Q: What does r2SCAN meta-GGA give for calcium metagermanate (R-3c, rhombohedral)?
A: The calculated density is 5.13 g/cc, the formation energy with respect to competing phases is 70 meV atom⁻¹ and the cohesive energy of the solid is 5.33 eV/atom.
In experiments on CaGeO3 (perovskite, Pnma), the density is 5.17 g/cm³.

Q: What does HSEsol give for AlKTe2 (I-42d, tetragonal)?
A: The ΔE_f is -0.88 eV/atom.

Q: What does r2SCAN+U give for CrLiO4Si (Cmcm, orthorhombic)?
A: The atomic volume is 9.4 Å3/atom.

Task: estimate the r2SCAN meta-GGA result for O3-type NaCrS2 (R-3m).
Answer: atomic volume 17.9 Å3/atom
As measured, it has a volume of 17.67 Å³/atom (4 K, diffraction).

Task: estimate the r2SCAN meta-GGA result for Ta2AlC MAX phase (P63/mmc).
Answer: ΔE_f -0.59 eV/atom

Q: What does DFT (PBE) give for MgAu2Al (Fm-3m)?
A: The ΔE_f is -0.49 eV/atom.

Q: What does r2SCAN+U give for Tl3NiF5 (P4/mmm)?
A: The total magnetic moment per atom is 0.00 μB/atom.

Task: estimate the r2SCAN+U+rVV10 result for W2Br3Cl3 (Amm2).
Answer: atomic volume 27.6 Å3/atom

Task: estimate the r2SCAN+U result for F6FeMnRb (P4/nmm, tetragonal).
Answer: calculated density 3.80 g/cc and formation energy with respect to competing phases 4 meV atom⁻¹

Q: What does HSE06 hybrid DFT give for Pb2TiTcO6 (C2/m)?
A: The calculated density is 8.85 g/cc.

Task: estimate the r2SCAN meta-GGA result for AsBaMnSb (Cmcm, orthorhombic).
Answer: calculated density 5.74 g/cc, cohesive energy of the solid 3.53 eV/atom and density of states at the Fermi level 0.179 per eV per atom

Q: What does PBE0 give for manganese monochloride (R-3m, rhombohedral)?
A: The atomic volume is 24.2 Å3/atom.

Task: estimate the DFT (PBE) result for NaMn2FeO6 (Cm).
Answer: calculated density 4.28 g/cc, formation energy with respect to competing phases 23 meV atom⁻¹ and cohesive energy of the solid 4.85 eV/atom

Q: What does r2SCAN+rVV10 give for Cl2KTl (P4/mmm, tetragonal)?
A: The atomic volume is 26.7 Å3/atom.

Q: What does r2SCAN meta-GGA give for rock-salt MgSe (Fm-3m)?
A: The calculated electronic band gap is 2.47 eV.
Experimentally, MgSe (zincblende, F-43m) has a band gap of 4.0 eV.

Task: estimate the r2SCAN meta-GGA result for BClCs2F4 (I4/mcm, tetragonal).
Answer: ΔE_f -2.96 eV/atom